We ran r2SCAN+U on orthorhombic FeLiPO4 (Pnma, orthorhombic) and found that its mean atomic volume is 10 A^3/atom. In experiments on FeLiPO4 (Pnma), the volume is 10.41 Å³/atom (293 K, diffraction).
When orthorhombic cobalt rhodium silicide (Co2RhSi) (Pnma, orthorhombic) is calculated with DFT (r2SCAN), the mean atomic volume is 12 A^3/atom.
When monoclinic MgSi2Se5 (C2/m, monoclinic) is calculated with r2SCAN+rVV10, the mean atomic volume is 26 A^3/atom.
We ran DFT (r2SCAN) on tetragonal palladium niobium oxide (PdNbO4) (I4/mcm, tetragonal) and found that its mean atomic volume is 10 A^3/atom.